Computed values

A neutral missing indium atom (v_In) in YAg₄In (F4̄3m, No. 216) (24-atom cell) was studied in GGA-PBE (remark: doubtful), where its average DOS within approximately ±0.4 eV of the Fermi level equals 0.384 states/eV per atom. Within r²SCAN, neutral interstitial yttrium (Yᵢ) in Y₂GaInN₄ (R3̄m, No. 166) (32-atom cell, from the pure elements) (remark: doubtful) is found to have a formation energy E_f of 1.0 eV. Within r²SCAN, PbSnI₆ (R3, No. 146) is found to have a calculated band gap of 1.0 eV. Zn₄SSe₂Te(112̄0) (P3m1, No. 156) (4.1 Å film) was studied in GGA-PBE, where its mean nearest-neighbour (NN) spacing equals 2.378 angstrom, its slab thickness d between the centres of the outermost atoms equals 2.916 angstrom and its minimum distance between any two atoms equals 2.271 angstrom. Within GGA-PBEsol, In3Sn (Cm) is found to have an average DOS within approximately ±0.2 eV of the Fermi level of 0.330 states/eV per atom. Within r²SCAN, CoAuIn₂ (Cmmm, No. 65) (remark: doubtful: it includes the strain energy of another functional's geometry) is found to have a formation energy from the elements of 0.0 eV/atom. A germanium dopant on a silicon site (Ge_Si) in Cr3Si-type Mo₃Si (1 in 8) was studied in r²SCAN, where its ΔE_sub equals 0.7 eV. Within GGA-PBE, zircon-type ScPO₄(110) (I4₁/amd, No. 141) (9.4 Å film) is found to have a surface energy σ of 0.8 J/m2. Within LDA, HfZrN₂ (R3̄m, No. 166) is found to have an average DOS within approximately ±0.4 eV of the Fermi level of 0.319 states/eV per atom. SnGeO₄(100) (Cmmm, No. 65) (16.3 Å film) was studied in r²SCAN, where its ionization potential (IP) equals 8.2 eV. Zr substituting for W in WMoN2 (P63/mmc) (1 in 8) was studied in r²SCAN (remark: doubtful: it includes the strain energy of another functional's geometry), where its ΔE_sub equals -2.9 eV. The (100) surface of TiNbO4 (Cmmm) (13.4 Å film) was studied in GGA-PBE, where its WF equals 4.7 eV. zincblende BP(110) (19.2 Å film) was studied in r²SCAN, where its electron affinity equals 5.1 eV. Within GGA-PBEsol, a titanium dopant on a gallium site (Ti_Ga) in Li₃SrGaTe₄ (P4̄3m, No. 215) (1 in 4) (remark: doubtful: the moment doesn't fit the electron count, so bands are partly filled on this k-mesh) is found to have a net magnetic moment of the simulation cell (spin only) of 0.750 μB and a maximum site-projected spin moment of 0.594 μB. The (001) surface of HfVSe4 (P21/c) (6.0 Å film) was studied in r²SCAN, where its magnetic moment equals 0.2 μ_B/atom. SnSSe(110) (Imma, No. 74) (5.3 Å film) was studied in GGA-PBEsol, where its electron affinity equals 4.7 eV. Within GGA-PBE, TiPdGe (P-62m) is found to have an average DOS within approximately ±0.4 eV of the Fermi level of 0.615 states/eV per atom. Within r²SCAN, a manganese dopant on a chromium site (Mn_Cr) in WCrSi₄ (C2/m, No. 12) (1 in 6) (remark: doubtful: it includes the strain energy of another functional's geometry) is found to have a ΔE_sub of 0.4 eV. Ti₃Ta₂NbC₆ (C2/m, No. 12) was studied in PET-OMat-S (machine-learned potential), where its formation energy from the elements equals -0.8 eV/atom. Within GGA-PBEsol, bct Sn (I4/mmm, No. 139) is found to have a unit-cell parameter a of 3.882 angstrom and a length of lattice vector c of 3.484 angstrom. Experiment gives it a = 3.182, c = 5.831 Å (diffraction). Within GGA-PBEsol, a lead dopant on an aluminum site (Pb_Al) (site 1 of 2) in ScInAl₂O₆ (R3, No. 146) (1 in 8) is found to have a net magnetic moment of the simulation cell (spin only) of 0.987 μB and a maximum site-projected spin moment of 0.253 μB. TaWN₂(112̄0) (P3m1, No. 156) (4.6 Å film) was studied in MACE-MPA-0 (machine-learned potential), where its surface energy σ equals 1.3 J/m2. A two-dimensional (2D) nanosheet of In₆Se₅S (Cm, No. 8) (1 layer) was studied in HSE06@PBE, where its calculated band gap equals 2.4 eV. Within GGA-PBEsol, a neutral missing carbon atom (v_C) in α-Ta₂C (27-atom cell) is found to have an average outward breathing displacement of the defect's nearest neighbours of 0.034 angstrom and a maximum host-atom displacement of 0.036 angstrom.